First-principles data

Q: What does DFT (r2SCAN) give for HgZnSSe in P3m1?
A: The volume per atom is 24.4 A^3/atom.

Q: What does DFT (LDA) give for orthorhombic ZnGeN2 (remark: doubtful: it includes the strain energy of another functional's geometry)?
A: The energy relative to the Ima2 phase is -545.0 meV per atom.

Task: estimate the DFT-PBE result for ordered Ba0.5Sr0.5MoO3 in P4/mmm, no. 123 ((001)-plane biaxial strain: -1.2%).
Answer: mean density of states in a window of roughly ±0.2 eV centred on EF 0.371 states/eV per atom, E(ε) − E(0) 4.859 meV per atom and avg. in-plane stress (+ = tension) -4.940 GPa

Q: What does PET-OMat-S (machine-learned potential) give for ordered Zr0.5Hf0.5WSi2 in Pmm2, no. 25 (under an applied pressure of 4 GPa)?
A: The volume per atom is 16.1 A^3/atom.

Q: What does DFT-PBEsol give for ZnCdMgO3 in Cm, no. 8 (under an applied pressure of 8 GPa)?
A: The distance from magnesium to the furthest atom in its first coordination sphere is 1.933 Å and the volumetric strain is -5.609 %.

Task: estimate the DFT-PBE result for ZrLi2TeO6 in R3, no. 146 (+1.6% biaxial strain in (0001), no Poisson relaxation) (remark: doubtful).
Answer: harmonic average of the effective mass of holes over crystal directions 2.453 m_e

Q: What does r2SCAN+rVV10 give for antiperovskite Ca3PbO in Pm-3m (-1% uniaxial strain along [110])?
A: The volume per atom is 22.5 A^3/atom.
Measurements on unstrained Ca3PbO (Pm-3m) find a volume of 22.77 Å³/atom (diffraction).

Q: What does hybrid DFT (HSE06) give for InSc2N3 in P-3m1, no. 164 (under uniaxial strain of +1% in the [0001] direction)?
A: The computed direct gap Eg,dir is 3.291 eV.

Q: What does PET-OMat-S (machine-learned potential) give for Cr3Fe3Ge2 in Amm2 (+1.5% shear strain between [100] and [010])?
A: The E(ε) − E(0) is 0.198 meV per atom and the τ is 0.360 GPa.

Q: What does DFT-PBE give for WTaN2 in P3m1, no. 156?
A: The volume per atom is 12.5 A^3/atom.

Task: estimate the DFT (r2SCAN) result for Ruddlesden–Popper Ti2Sr3O7 in I4/mmm, no. 139.
Answer: cell parameter a 3.902 Å, lattice constant c 20.34 Å, calculated density 5.045 g/cm^3 and average nearest-neighbor distance ⟨dNN⟩ 2.111 Å
When it is measured, a = 3.899, c = 20.308 Å (Ruddlesden-Popper n=2).

Task: estimate the PBE+D3(BJ) result for SnVSe4 in P-3m1, no. 164 (FM ordering).
Answer: formation enthalpy -0.44 eV atom⁻¹

Q: What does MS2 give for NbKSe3 in R3m, no. 160?
A: The volume per atom is 27.2 A^3/atom.

Task: estimate the DFT-PBEsol result for h-Al2Ti ((001)-plane biaxial strain: -1.5%).
Answer: cell parameter a 3.844 Å, b-axis length 11.87 Å, lattice constant c 4.013 Å, calculated density 3.693 g/cm^3, average nearest-neighbor distance ⟨dNN⟩ 2.683 Å and shortest Ti–X distance (X in the first shell) 2.677 Å
In experiments on Al2Ti (Cmmm), a = 3.959, b = 12.094 Å (diffraction, on the paper's own axes). In experiments on unstrained Al2Ti (I41/amd), the density is 3.512 g/cm³ (X-ray density).

Task: estimate the DFT (r2SCAN) result for RuIn3 in P42/mnm (+2.4% biaxial strain in the (001) plane).
Answer: E(ε) − E(0) 11.22 meV per atom and avg. in-plane stress (+ = tension) 3.260 GPa

Task: estimate the vdW-DF-cx result for β-Nb2N (+2.4% biaxial strain in (0001), no Poisson relaxation).
Answer: mean density of states in a window of roughly ±0.2 eV centred on EF 0.417 states/eV per atom

Task: estimate the DFT-PBE result for Ga3LuO6 in R3, no. 146.
Answer: calculated density 7.266 g/cm^3, average nearest-neighbor distance ⟨dNN⟩ 1.978 Å, cell parameter a 5.218 Å, lattice constant c 13.96 Å and avg. NN distance at the Lu site (6 neighbors) 2.237 Å

Task: estimate the GFN1-xTB (tight binding) result for 4H-SiC in P63mc (-1.6% biaxial strain in the (11-20) plane).
Answer: harmonic average of the effective mass of holes over crystal directions 0.912 m_e, E(ε) − E(0) 8.380 meV per atom and avg. in-plane stress (+ = tension) -7.543 GPa
Experiment gives unstrained SiC (4H, P63mc) a hole mass of 1 m_e (300 K).

Task: estimate the WC result for ReW3 in P2/m, no. 10 ((001)-plane biaxial strain: -1%).
Answer: computed band gap Eg 0.00 eV
In the lab, unstrained ReW3 (A15, Pm-3n) shows a band gap of 0 eV (a metal, no gap).

Q: What does MACE-MPA-0+D3(BJ) (machine-learned potential) give for CuAlCl4 in P-42c (+1% uniaxial strain along [001])?
A: The volume per atom is 24.2 A^3/atom.
In the lab, unstrained CuAlCl4 (Pna21) shows a volume of 25.06 Å³/atom (293 K, diffraction).

Q: What does PET-OMat-S (machine-learned potential) give for CuSe in F-43m, no. 216?
A: The longitudinal wave velocity of the polycrystalline aggregate is 3.811 km s⁻¹, the isotropic aggregate VS is 1.244 km s⁻¹ and the elastic-constant Debye temperature TD is 153.5 K.

Task: estimate the rVV10 result for AlBN2 in P-6m2, no. 187 (remark: doubtful).
Answer: harmonic average of the effective mass of holes over crystal directions 1.860 m_e

Q: What does DFT-PBEsol give for ordered Ge0.25Si0.75O2 in P321, no. 150?
A: The formation enthalpy is -2.56 eV atom⁻¹.

Task: estimate the DFT-PBE result for Sn3HfO8 in Pmmm, no. 47 (under +0.75% shear between [100] and [001]).
Answer: E(ε) − E(0) 0.192 meV per atom and τ 0.649 GPa